Hf3CN2 (P21/m); r2SCAN; a-axis length: 5.584 Å; cell length b: 3.221 Å; unit-cell edge length c: 7.881 Å
monoclinic Al3Zr (C2/m, #12), tungsten-on-zirconium substitution, 1 out of 8; r2SCAN; a-axis length: 5.614 Å; cell length b: 5.613 Å; unit-cell edge length c: 9.007 Å; average of the 12 shortest interatomic distances from the doping site: 2.842 Å; change in cell volume per atom: -2.012 %
rhombohedral Sc4O3S3 (R32, #155); r2SCAN; a-axis length: 5.850 Å; unit-cell edge length c: 16.21 Å
α-Ta2C (P-3m1, #164), vanadium-on-tantalum substitution, 1 out of 18; PBEsol; a-axis length: 3.085 Å; unit-cell edge length c: 4.910 Å; average of the 3 shortest interatomic distances from the doping site: 2.091 Å; change in cell volume per atom: -1.020 %
orthorhombic Ag2S (Cmcm, #63); PBE; a-axis length: 4.600 Å; cell length b: 7.422 Å; unit-cell edge length c: 7.960 Å; density ρ: 6.056 g/cc; average nearest-neighbor distance ⟨dNN⟩: 2.445 Å; smallest interatomic separation: 2.403 Å [expt.: Ag2S (P21/c): density 7.3 g/cm³ (293 to 298 K)]
orthorhombic ordered W0.5Mo0.5Se2 (Pmma, #51); PBE+D3(BJ); a-axis length: 12.76 Å; cell length b: 3.279 Å; unit-cell edge length c: 5.680 Å; density ρ: 8.325 g/cc; average nearest-neighbor distance ⟨dNN⟩: 2.529 Å; mean layer spacing: 6.380 Å
monoclinic Cd5MgS3Te3 (Pm, #6); PBE; a-axis length: 7.631 Å; cell length b: 4.422 Å; unit-cell edge length c: 10.77 Å; β (conventional cell): 90.75 deg
γ-GaSe (R3m, #160); r2SCAN+D3(BJ); a-axis length: 3.754 Å; unit-cell edge length c: 24.09 Å; density ρ: 5.038 g/cc; average nearest-neighbor distance ⟨dNN⟩: 2.443 Å; mean layer spacing: 8.030 Å [expt.: a = 3.755, c = 23.92 Å (3-layer polytype); GaSe (phase not stated): density 5.03 g/cm³ (298 K)]
rhombohedral Ge (R-3m, #166), gallium substitutional, 12.5% Ga-doped, under +1.6% (111) epitaxial strain; PBE; a-axis length: 4.141 Å; unit-cell edge length c: 9.909 Å; average of the 4 shortest interatomic distances from the doping site: 2.506 Å; change in cell volume per atom: -0.194 %
Ga5AlAs6 (P3m1); PBEsol; a-axis length: 4.024 Å; unit-cell edge length c: 19.69 Å
zinc-blende InSb (F-43m), Se substituting for Sb, 1 in 16; PBE; a-axis length: 6.636 Å; average of the 4 shortest interatomic distances from the doping site: 2.847 Å; change in cell volume per atom: -0.180 %
demicheleite-(Cl) (BiSCl), phosphorus-on-sulfur substitution, 1 out of 8; PBE+D3(BJ); a-axis length: 7.899 Å; cell length b: 4.010 Å; unit-cell edge length c: 9.499 Å; average of the 3 shortest interatomic distances from the doping site: 2.705 Å; change in cell volume per atom: -0.760 %